Simulation summary

the (11-20) 2H-GaP surface (t<sub>film</sub> = 5.8 Å) was studied in HSE06@PBE, where its theoretical band gap equals 1.82 eV. As measured, GaP (P63mc) has a band gap of 2.19 eV (nanostructure, film, 10 K, photoluminescence excitation).
The point defect Ga<sub>Ge</sub> in MoGeSi (space group I4mm) (on 1 of 9 sublattice sites) was studied in PBE (remark: doubtful: it includes the strain energy of another functional's geometry), where its substitution energy equals -0.05 eV.
Within PBEsol, WC-type TaC is found to have a density of states within about 0.2 eV of the Fermi level of 0.810 states/eV per atom and a mean Fermi velocity of 3.758 10⁵ m/s.
Within PET-MAD-S 1.6 (machine-learned potential), a neutral Zn-on-Pt antisite (12-fold site) in Pt5ZnP (space group P4/mmm) (28-atom cell, from the pure elements) is found to have a formation energy of -0.23 eV.
Within PBE, the (010) Ta<sub>2</sub>VC<sub>3</sub> surface (space group Immm) (t<sub>film</sub> = 8.7 Å) is found to have a work function of 3.71 eV.
Within PBEsol, a neutral Pt-on-Y antisite in L12 YPt3 (space group Pm-3m) (32-atom cell, Pt-rich) (remark: doubtful) is found to have a formation energy of 0.79 eV.
Within PBEsol, the (11-20) ordered Ga<sub>0.5</sub>Al<sub>0.5</sub>N surface (space group R-3m) (t<sub>film</sub> = 7.3 Å) is found to have an electron affinity of 4.53 eV.
the (110) YInN<sub>2</sub> surface (space group P4/mmm) (t<sub>film</sub> = 9.5 Å) was studied in PBEsol, where its work function equals 3.71 eV.
ZnZrO<sub>3</sub> (space group R3c) was studied in rigid-ion Morse (force field), where its shear modulus (Hill average) equals 98.85 GPa, its Young's modulus (Hill average) equals 250.7 GPa, its elastic constant C11 equals 308.8 GPa, its elastic constant C12 equals 114.3 GPa, its elastic constant C13 equals 123.2 GPa and its elastic constant C33 equals 283.6 GPa.
A nanosheet of ordered In<sub>0.75</sub>Ga<sub>0.25</sub>Te (space group Pm) (layer count 2) was studied in r2SCAN+D3(BJ) (remark: doubtful), where its electron affinity equals 4.10 eV.
Within PBE, L11 PtCu (space group R-3m) is found to have a formation energy of -0.17 eV per atom.
Within PBEsol, a (111) film of Au (about 12 Å thick, with Ag for the outermost Au) (remark: doubtful) is found to have a height between the outermost atoms of 9.386 Å.
The (111) surface of vacancy-ordered double perovskite Rb2SnBr6 (space group Fm-3m) (12.3 Å film) was studied in PET-OMat-S (machine-learned potential), where its surface energy equals 0.03 J/m².
Within PBE, the (001) MnTe<sub>2</sub> surface (space group Fd-3m) (t<sub>film</sub> = 5.5 Å) (remark: doubtful) is found to have a density of states within about 0.2 eV of the Fermi level of 0.562 states/eV per atom.
Within PBEsol, the (001) LuTaO<sub>4</sub> surface (space group P2/c) (t<sub>film</sub> = 10.5 Å) (remark: doubtful: it includes the strain energy of another functional's geometry) is found to have a surface energy of 1.45 J/m².
Within PBEsol, Sc<sub>3</sub>B<sub>2</sub>AlN<sub>6</sub> (space group Cm) (remark: doubtful) is found to have a hole mass (harmonic mean over directions) of 1.624 m_e.